Ga2Sn2S5 [Pna21] by B3LYP → computed band gap 3.03 eV; vs measured: Ga2Sn2S5 (orthorhombic): band gap 2.02 eV
Ca2Ge [Pnma], on the r2SCAN structure by G0W0 and the Wannier-Mott model, for the lowest exciton, which may be dark or indirect (remark: with the binding by the Wannier–Mott model) → computed optical gap 0.94 eV
Na3VB6O13 [P212121] by PBE+D3 → formation energy -2.39 eV/atom
B2 LaMg by BLYP → formation energy -0.13 eV/atom; vs measured: formation enthalpy -5.7 kcal/mol (298 K)
orthorhombic BaHgSe2 [Pmc21, #26] by DFT-PBEsol → computed least direct gap 0.88 eV; vs measured: band gap 1.56 eV (optical diffuse reflectance spectroscopy)
monoclinic Pb7Bi4Se13 [C2/m, #12] by HSE06, corrected for spin-orbit coupling → formation energy -0.40 eV/atom
Ti3SiC2 [P63/mmc] by B3LYP → net magnetic moment 0.00 μB/atom
orthorhombic Mn2SiO4 (dimanganese silicate) [Pnma, #62] by rev-vdW-DF2 → formation energy -2.06 eV/atom; vs measured: formation enthalpy -413.5 kcal/mol (tephroite, 298 K)
type-II clathrate Na3Si17 by HSE06+D3 → formation energy 0.01 eV/atom
CsTi3Bi5 [P6/mmm] by PBE0 → net magnetic moment 0.00 μB/atom
triclinic Pb2V2O5(SeO3)2 [P-1, #2], r2SCAN-optimized structure by GLLB-SC → computed least direct gap 3.52 eV
CoSb3 [Im-3] by vdW-DF2 → volume 26.5 Å³/atom; vs measured: volume 23.69 Å³/atom (diffraction)
half-Heusler HoNiSb by DFT-PBE → volume 21.2 Å³/atom; vs measured: volume 20.46 Å³/atom (diffraction)
rhombohedral LiBaB9O15 [R-3c, #167] by DFT-PBE → formation energy -2.53 eV/atom
monoclinic InSb2Se4Br [C2/m, #12] by r2SCAN+D3 → volume 27.7 Å³/atom; vs measured: volume 27.35 Å³/atom (293 K, diffraction)
YCd4O(BO3)3 [Cm] by r2SCAN0 → formation energy -2.29 eV/atom
KAl3(SO4)2(OH)6 [R-3m] by B3LYP → isotropic shear modulus 43.8 GPa, isotropic Young's modulus 103 GPa, isotropic Poisson's ratio 0.174, elastic constant C11 170 GPa, elastic constant C12 41.9 GPa, elastic constant C13 17.9 GPa
cubic cadmium(II) telluride by HSEsol → bulk modulus 44 GPa; vs measured: bulk modulus 42 GPa (zincblende, powder, high-pressure XRD)
alpha-elemental iron by PET-OMat, Reuss's bound at 300 K, on a structure that the potential relaxed and DFT didn't → bulk modulus 125 GPa; vs measured: bulk modulus 168 GPa (α, 300 K)
tetragonal HgIn2Te4 [I-42m, #121] by vdW-DF2 → elastic constant C33 28.3 GPa, elastic constant C44 12.9 GPa, elastic constant C66 18.4 GPa; vs measured: C33 44.7 GPa (defect stannite, single crystal, ultrasonic pulse superposition), C44 21.4 GPa (defect stannite, single crystal, ultrasonic pulse superposition), C66 24.1 GPa (defect stannite, single crystal, 77 K or room temperature, ultrasonic pulse superposition)
Tl3AsSe3 [R3m] by PBE0 → volume 30.8 Å³/atom; vs measured: volume 28.50 Å³/atom (diffraction)
Be3Al2Si6O18 beryl by DFT-HSE06 → formation energy -2.96 eV/atom; vs measured: formation enthalpy -9007 kJ/mol, or -3.2188 eV/atom (beryl, 298 K)
FeSi-type PdGa by optB86b-vdW → longitudinal speed of sound 4.64 km/s, transverse speed of sound 2.34 km/s, Debye temperature 317 K
hexagonal Gd5Si3 [P63/mcm, #193] by optB86b-vdW → lattice constant a 8.528 Å, lattice constant c 6.344 Å; vs measured: a = 8.513, c = 6.421 Å (diffraction)
orthorhombic KCN (potassium cyanide) [Pmmn, #59] by SCAN → isotropic shear modulus 6.78 GPa, isotropic Young's modulus 18.1 GPa, isotropic Poisson's ratio 0.333
diopside (calcium magnesium disilicate) [C2/c, #15] by B3LYP → static dielectric constant 8.2; vs measured: static permittivity 7.16 (diopside, 60 Hz, 250 mesh powder in liquid, powder in dielectric liquid)
rhombohedral bismuth triselenide [R-3m, #166] by DFT (LDA) → formation energy -0.36 eV/atom; vs measured: formation enthalpy -140 kJ/mol (tetradymite type, 273 K)
tetragonal silver indium disulfide by HSE06+D3 → computed band gap 1.56 eV; vs measured: band gap 1.9 eV (chalcopyrite)
cubic DyNiSb [F-43m, #216] by r2SCAN0 → formation energy -1.11 eV/atom
B1 ytterbium(II) telluride by revTPSS → TO phonon at Γ 128 cm⁻¹; vs measured: zone-centre TO phonon 98 cm⁻¹ (IR)
TaMn2 Laves phase by rVV10 → spin moment of Ta 0.02 μB, spin moment of Mn 0.91 μB
Y2C electride [R-3m] by DFT-PBEsol → volume 22.3 Å³/atom; vs measured: volume 22.71 Å³/atom (diffraction)